compound  symmetry  case  theory  remark  net magnetization [μB/atom]  measured
orthorhombic CrAu₂  Pnma  -  TASK  -  0.00  -
hexagonal MoCr₂AlC₂  P6₃/mmc  -  r2SCAN  -  0.64  -
Sn2MnSe3S3  Cm  +1.5% biaxial strain in the (001) plane  r2SCAN  -  0.33  -
hexagonal Co₃Pd  P6̄m2  lattice parameters set to Co₃Ni values  r2SCAN  -  1.38  -
tetragonal NpRh₂Ge₂  I4/mmm  biaxial ε∥ = +1.5%, (110) plane  LDA (VWN)  -  0.83  -
tetragonal Fe₃Ir  P4/mmm  -  WC  -  2.15  -
tetragonal HfTaCoSi₂  I4̄m2  -  r2SCAN  -  0.40  -
cubic UBi  Pm3̄m  -  rVV10  -  1.50  -
tetragonal TiPdHg₂  P4/mmm  -  r2SCAN  not the ground state  0.49  -
TlFeF6  R-3  -  SCAN  -  0.62  -
monoclinic MnFe₂SiGe  P2/m  -  HSE06  -  1.73  -
tetragonal RuCo₂NiAl₄  P4/mmm  -  HSE06  -  0.21  -
monoclinic Ce₂IrGe  P2₁/m  -  rMS-RPBEl  -  0.26  -
tetragonal AgFeRh₄Al₂  P4/mmm  -  optB88-vdW  -  0.55  -
orthorhombic Fe₆In₂SnPb₃  Imm2  under 9 GPa pressure  r2SCAN  not the ground state; doubtful: a reported test of magnetic order or of stability may not show what is said of it  1.11  -
Cu2MnHfS4  I-42m  -  LMBJ  -  0.00  -
TiFe4Ir  F-43m  spins tetrahedral  LDA  -  0.00  -
tetragonal YbMn₂Ge₂  I4/mmm  biaxial ε∥ = -0.8%, (001) plane  r2SCAN  not the ground state; 4f moments left out  1.51  -
monoclinic CrPd₂  P2₁/m  biaxial ε∥ = +1.2%, (001) plane  r2SCAN  -  0.00  -
cubic Co₇Al  Fm3̄m  -  revTPSS  -  1.35  -
L10 CoPt  P4/mmm  -  r2SCAN  -  1.22  net moment 1.2 μB/atom
tetragonal Ta₄RhFe₃  P4/mmm  sheared by +0.75% between the [100] and [001] axes  PBEsol  -  0.43  -
tetragonal RaCr₂Bi₂  I4/mmm  biaxial ε∥ = +2%, (110) plane  EV93  -  0.00  -
tetragonal RhCoAl₂  P4/mmm  ordered, space group P4/mmm, 67% unlike pairs  PBEsol  -  0.02  -
Ca2MnI6  P-31m  at 0.5 GPa  CAM-B3LYP  -  0.56  -
orthorhombic CoCu₃  Cmmm  -  HISS  -  0.47  -
tetragonal CrPd₃  I4/mmm  -2.4% biaxial strain in (001), no Poisson relaxation  PBEsol  -  0.61  -
Zr2CoAu3  P4mm  on the lattice of Zr2PdAu3  r2SCAN  -  0.12  -
FeB-type MnB  Pnma  -0.75% biaxial strain in the (010) plane  r2SCAN  -  1.03  unstrained MnB (Pnma): saturation moment per atom 0.96 μB
cubic CrFe₃Te₄  P4̄3m  biaxial ε∥ = -2%, (001) plane  v2-sregTM  doubtful: the cells may be in different spin or electronic states, so their differences needn't come from the stated change  0.97  -
tetragonal Cs₂RuCl₅Br  I4mm  -  PBEsol  -  0.22  -
orthorhombic ZnVAlO₄  Imma  AFM, alternating (110) planes  r2SCAN  -  0.00  -